Simulation summary

Q: What does r²SCAN give for cubic LiNi₂Sn (space group Fm-3m, no. 225)?
A: The net magnetic moment is 0.00 μB per atom.

Q: What does derived from G0W0 with the Bethe-Salpeter equation (from r2SCAN) give for tetragonal Ba(NH₂)₂ (space group I4₁/amd, no. 141)?
A: The calculated mismatch between the optical gap and 3.9 eV is 0.00 eV.

Task: estimate the r²SCAN result for tetragonal Mn₂Ni₄AlGe (space group P4/mmm, no. 123).
Answer: calculated band gap 0.00 eV

Q: What does r2SCAN+U give for monoclinic MgFe₂F₆ (space group C2/m, no. 12)?
A: The net magnetic moment is 0.44 μB per atom.

As measured, In2Se3 (P63/mmc) has a density of 5.67 g/cm³. As measured, In2Se3 (phase not stated) has a cohesive energy of 3.05 eV per atom (heats of formation).
Task: estimate the GGA-PBE result for β-In2Se3 (space group R-3m).
Answer: density 5.48 g/cm³, energy above competing phases 47 meV/atom and cohesive energy 2.98 eV/atom

Q: What does r²SCAN give for monoclinic CsNaSi₂ (space group C2/c, no. 15)?
A: The volume is 33.8 Å³ per atom.

Q: What does r²SCAN give for tetragonal GdZnBr₅ (space group P4/n, no. 85)?
A: The calculated band gap is 3.02 eV.

Task: estimate the PBEsol+DMFT at 600 K with a fixed double counting, paramagnetic result for tetragonal Rb₂Ni₅Se₅ (space group I4/m, no. 87) (double counting: fixed, kelvin: 600).
Answer: paramagnet's gap by DMFT 0.0 eV, mass enhancement by DMFT 1.8, electronic heat capacity coefficient γ by DMFT, per formula unit 72.3 mJ/(mol K²), paramagnet's largest lasting local moment along one axis by DMFT 0.3 μB and largest instantaneous local moment along one axis by DMFT 1.08 μB

Q: What does r²SCAN give for NaRhGe (space group P4/nmm)?
A: The density is 5.64 g/cm³, the energy above competing phases is -72 meV/atom, the cohesive energy is 4.00 eV/atom and the states at Fermi level is 0.18 per eV per atom.

Task: estimate the r²SCAN result for Na3LuF6 (space group R-3).
Answer: net magnetic moment 0.00 μB per atom

Task: estimate the r²SCAN result for monoclinic NaMoSi₂O₆ (space group C2/c, no. 15).
Answer: largest atomic moment 1.48 μB and magnetisation 0.00 T

Q: What does GGA-PBE give for orthorhombic MoMn₂B₂C (space group Cmmm, no. 65)?
A: The volume is 9.0 Å³ per atom.

Q: What does GGA-PBE give for CrHSeS (space group Imma)?
A: The density is 3.96 g/cm³, the energy above competing phases is 48 meV/atom and the cohesive energy is 3.41 eV/atom.

Task: estimate the r²SCAN result for Cr3GeC (space group Pm-3m).
Answer: net magnetic moment 0.00 μB per atom

Task: estimate the r²SCAN result for tetragonal LiCo₃Rh₄ (space group I4/mmm, no. 139).
Answer: formation energy -0.05 eV per atom

Experiment gives Cs3BP2 (C2/c) a volume of 36.78 Å³/atom (diffraction).
Task: estimate the GGA-PBE result for monoclinic Cs₃BP₂ (space group C2/c, no. 15).
Answer: volume 38.0 Å³ per atom

Task: estimate the r²SCAN result for tetragonal ThCuGa (space group I4₁md, no. 109).
Answer: density 9.55 g/cm³, energy above competing phases 40 meV/atom, cohesive energy 4.66 eV/atom and states at Fermi level 1.09 per eV per atom

Task: estimate the r2SCAN+rVV10 result for tetragonal LuAgSe₂ (space group I4₁/amd, no. 141).
Answer: calculated band gap 0.94 eV

Task: estimate the r2SCAN+rVV10 result for NiSiS (space group Pca21).
Answer: net magnetic moment 0.00 μB per atom

Q: What does r2SCAN+rVV10 give for GeC3P (space group C2/m)?
A: The calculated band gap is 0.00 eV.

Q: What does r2SCAN+U+rVV10 give for orthorhombic Cs₂Co₃Cl₈ (space group Cmmm, no. 65)?
A: The net magnetic moment is 0.00 μB per atom.

Q: What does r²SCAN give for ReRuSiP (space group P21)?
A: The density is 10.58 g/cm³, the energy above competing phases is 106 meV/atom and the cohesive energy is 5.90 eV/atom.

Q: What does r2SCAN+U give for monoclinic MgGeO₂ (space group C2/c, no. 15)?
A: The net magnetic moment is 0.00 μB per atom.

Q: What does r2SCAN+rVV10 give for rhombohedral Hf₂TiI₆ (space group R-3m, no. 166)?
A: The calculated band gap is 0.00 eV.